orthorhombic CuYBaSe3 [No. 63]; HSE; calculated minimum direct band gap: 2.114 eV
tetragonal Al2Co5FeV4 [No. 139]; AM05; magnetization M: 0.5 μ_B/atom
orthorhombic Ga4InAs2Sb3 [No. 44]; HSE; calculated band gap Eg: 0.4 eV
orthorhombic Mo2NbSi6 [No. 21], (001)-plane biaxial strain: +1%; r2SCAN+rVV10; volume per atom: 14 Å³/atom
BeCd2HgSe4 [Pmm2]; GLLB-SC; conduction-band effective mass: 0.11 m_0
tetragonal ZnNa2SiS4 [No. 82]; r²SCAN; lowest zone-center optical phonon frequency (negative if imaginary): 79.84 1/cm; average electronic part of the relative permittivity: 4.099; mean long-wavelength refractive index: 2.025; birefringence n∥ − n⊥ relative to the optic axis: -0.005
tetragonal AsGaO2S [No. 99]; rVV10 (remark: without LO-TO splitting); ω_max(Γ): 551 1/cm
orthorhombic Ag2PtPd [No. 22]; GGA-PBEsol; density of states within about 0.4 eV of the Fermi energy: 0.793 states/eV per atom; ω_max(Γ) of the simulation cell: 206.7 1/cm; mixing energy relative to PdAg and PtAg in the I41/amd structure: 0.722 meV per atom
tetragonal Sn2YCa [No. 123]; HSEsol; bulk modulus K: 56 GPa
ilmenite-type VCuO3 [No. 148]; MACE-MPA-0 (machine-learned potential); volume per atom: 11 Å³/atom
WVSe3Te [P3m1]; PBEsol+DMFT; largest paramagnetic-state d-shell local moment at long times: 0.787 μ_B; largest instantaneous d-electron local moment: 2.021 μ_B; quasiparticle mass enhancement factor m*/mb: 1.590
orthorhombic PdK2Se2 [No. 36]; BLYP (remark: doubtful: it includes the strain energy of another functional's geometry); E_f: -0.9 eV per atom
rhombohedral ZnPb3S2Te2 [No. 160]; HSE; calculated band gap Eg: 1.3 eV
tetragonal ZnLa2SrO5 [No. 140]; r²SCAN; mass per unit volume: 6.361 g/cc; mean NN distance: 2.190 Å; lattice parameter along the a axis: 6.840 Å; lattice parameter c: 11.40 Å; average distance from Sr to its 10 nearest neighbors: 2.897 Å
triclinic Tl3RbSi2Se6 [No. 1]; GGA-PBEsol; bulk modulus K: 16 GPa
InAlP2 [P-4m2], +1% biaxial strain in the (001) plane; evGW0@PBEsol; calculated minimum direct band gap: 2.405 eV; vs experiment: Al0.5In0.5P (alloy, F-43m): smallest direct gap 2.69 eV (film, 5 K)
rhombohedral GaHf2Si3 [No. 166]; r²SCAN; volume per atom: 15 Å³/atom
trigonal Ga2In2As3Sb [No. 156], +0.8% axial strain in the [1-100] direction; r2SCAN50; volume per atom: 26 Å³/atom
monoclinic AlInTe3 [No. 9]; PET-MAD-S 1.6 (machine-learned potential); E_f: -0.5 eV per atom
tetragonal PdLaGe2Si [No. 107], (100)-plane biaxial strain: -2%; DFT-LDA; density of states within about 0.2 eV of the Fermi energy: 0.272 states/eV per atom; half-trace of the in-plane stress tensor (compression negative): -3.488 GPa
monoclinic Ga4TeSeS2 [No. 8]; r2SCAN+D3(BJ) (remark: without LO-TO splitting); ω_max(Γ): 343 1/cm
cubic RbPN2 [No. 227]; PET-OMat-S (machine-learned potential); volume per atom: 13 Å³/atom
triclinic CdZn3As4P4 [No. 1]; GGA-PBEsol; harmonic mean of the directional hole effective masses: 0.211 m_0; isotropic shear modulus μ (Hill approximation): 31.82 GPa; Young's modulus (Voigt–Reuss–Hill average): 80.20 GPa; ω_max(Γ) of the simulation cell: 376.4 1/cm; mixing energy relative to CdAsP and ZnAsP in the I212121 structure: 5.389 meV per atom; ν (Hill average): 0.260
tetragonal Sr4GeSe5 [No. 79], keeping the Ca4GeSe5 lattice; GGA-PBEsol (remark: without LO-TO splitting); ω_max(Γ): 210 1/cm